r2SCAN gives Ge1 Mn3 S4 (space group Pm-3m) a net magnetization of 0.00 Bohr magnetons per atom.

Experiment gives Ag2ZnGeS4 (tetragonal) a density of 4.6799 g/cm³ (calculated from X-ray cell). r2SCAN predicts that stannite-type Ag2ZnGeS4 has a crystal density of 4.67 g/cm³, a signed distance to the hull of all other phases (positive above) of 30 meV/atom and a cohesive energy (E_coh) of 3.32 eV/atom.

r2SCAN predicts that Ge1 O6 Si2 (space group C2) has a compression modulus of 42 GPa.

r2SCAN gives Re2 Si2 Th1 (space group Imma) an average volume per atom of 17.9 Å³/atom.

r2SCAN gives Gd1 H7 Mn1 Re1 (space group R3m) an enthalpy of formation of -0.24 eV/atom.

r2SCAN+rVV10 predicts that Pb7 Se2 Ta1 (space group P3m1) has a net magnetization of 0.00 Bohr magnetons per atom.

r2SCAN+rVV10 predicts that Br2 Sn2 Te1 (space group P-3m1) (remark: without LO-TO splitting) has a highest optical phonon frequency at Γ of 153 1/cm.

r2SCAN gives Hf1 Mo4 Na4 O16 (space group I41/a) an enthalpy of formation of -2.40 eV/atom.

r2SCAN gives Cu1 H3 Ta2 (space group P4/nmm) a computed E_g of 0.00 eV.

r2SCAN gives GeSiO4 (space group Cmcm) an average volume per atom of 10.1 Å³/atom.

derived from strained cells' stresses (r2SCAN+rVV10) predicts that Li2 Sb2 Th1 (space group P-3m1) (temperature: 600, carriers: holes, doping: 19) has a longitudinal sound velocity of 3.7 km/s.

When NaTaO3 (perovskite, Pnma) is measured, the band gap is 4.0 eV (powder, solid-state synthesis at 850 °C). HSE06 predicts that cubic NaTaO3 has a computed E_g^dir of 4.51 eV.

r2SCAN+rVV10 gives Ba1 Mg1 Si1 (space group P4/nmm) an enthalpy of formation of -0.49 eV/atom.

optB86b-vdW predicts that Ca1 N1 Sr1 (space group C2/m) has an average volume per atom of 26.0 Å³/atom.

r2SCAN+rVV10 predicts that Ge1 I4 Sr1 (space group P21/m) has a net magnetization of 0.00 Bohr magnetons per atom.

r2SCAN+rVV10 predicts that Al1 Li1 Sb2 Sr1 (space group I-4m2) (remark: without LO-TO splitting) has a highest optical phonon frequency at Γ of 358 1/cm.

r2SCAN gives Ba1 Ga3 Pd1 (space group Cmcm) a lowest principal value of ρ_e-ph at 300 K from the r2SCAN functional of 24.61 μΩ-cm, a r2SCAN electrical resistivity anisotropy ratio (max/min) of 1.58, a ρ_ph(77 K) from Ziman's formula with r2SCAN of 5.30 μΩ-cm, a temperature coefficient of the phonon-limited resistivity at 300 K in r2SCAN of 0.35 % per K, a r2SCAN Drude scattering time τ at 300 K of 10.9 fs and a Drude plasma frequency calculated with r2SCAN of 4.00 eV.

r2SCAN, of the electrons alone, at long wavelengths predicts that Na2NiP2 (space group Cmcm) has a birefringence Δn of 2.263 and a n of 3.833.

r2SCAN gives Pd2PtTl2In (space group Cmmm) a net magnetization of 0.00 Bohr magnetons per atom.

Measurements on PdCu (Pm-3m) find a formation enthalpy of -25.3 kJ/mol. r2SCAN predicts that B2 PdCu has an enthalpy of formation of -0.12 eV/atom.

r2SCAN predicts that B1 Ir1 (space group P63/mmc) has a crystal density of 16.18 g/cm³, a cohesive energy (E_coh) of 6.88 eV/atom and a DOS(E_F) of 0.14 per eV per atom.

isotropic Eliashberg theory in PBEsol predicts that As1 Cu2 Ge1 Sr1 (space group I4mm) has a T_c (isotropic Migdal–Eliashberg) of 0.0 K.

Experimentally, S1 Sc1 (Fm-3m) has a superconducting temperature of 4.8 K (by specific heat, on a polycrystal). isotropic Eliashberg theory in PBEsol predicts that S1 Sc1 (space group P63/mmc) has a T_c (isotropic Migdal–Eliashberg) of 0.2 K.

r2SCAN predicts that S1 Se2 Zn1 (space group Ama2) has an average volume per atom of 25.9 Å³/atom.